F1 H2 La1 (P6/mmm, hexagonal) (uniaxial strain ∥ [112̄0]: -1%) was studied in PBEsol, where its mean atomic volume equals 17 Å^3/atom.
Ag1 Al1 (P6̄m2, hexagonal) ((0001) plane strained biaxially by -2%) was studied in EAM (force field) (remark: doubtful: it relaxed to a cell whose proportions differ from the given one's by over 8%), where its mean atomic volume equals 16 Å^3/atom. As measured, unstrained Ag1 Al1 (R-3m) has a volume of 17.18 Å³/atom (diffraction).
Within PBEsol, InP (indium phosphide) is found to have a mean atomic volume of 25 Å^3/atom. When it is measured, the volume is 25.27 Å³/atom (diffraction).
HfNbO4 (P21/m) was studied in PBE, where its mean atomic volume equals 11 Å^3/atom.
cubic lead zirconate was studied in PBE, where its mean atomic volume equals 15 Å^3/atom. When PbZrO3 (Pbam) is measured, the volume is 14.27 Å³/atom (100 K, diffraction).
Within PET-OMAD-S (machine-learned potential), SrCO₃ (strontium carbonate) (Pnma, orthorhombic) is found to have a mean atomic volume of 14 Å^3/atom. Experimentally, it has a volume of 12.76 Å³/atom (diffraction).
Cu2 Pt1 (P3̄m1, trigonal) was studied in EAM (force field), where its mean atomic volume equals 12 Å^3/atom.
Nb3CN2 (C2/m) was studied in PBEsol, where its mean atomic volume equals 11 Å^3/atom.
CsCl-type ScPt was studied in PBEsol, where its mean atomic volume equals 17 Å^3/atom. In the lab, ScPt (Pm-3m) shows a volume of 17.45 Å³/atom (diffraction).
Within MACE-MPA-0 (machine-learned potential), HfSiC2 (P3m1) (P3m1 order with 38% unlike pairs) is found to have a mean atomic volume of 13 Å^3/atom.
Ba2 Ca2 Cu3 Hg1 O8 (P4/mmm, tetragonal) (uniaxial strain ∥ [100]: +0.8%) was studied in MACE-MPA-0 (machine-learned potential), where its mean atomic volume equals 16 Å^3/atom.
Within rSCAN, quaternary Heusler VMnCoAl (F-43m) is found to have a mean atomic volume of 11 Å^3/atom.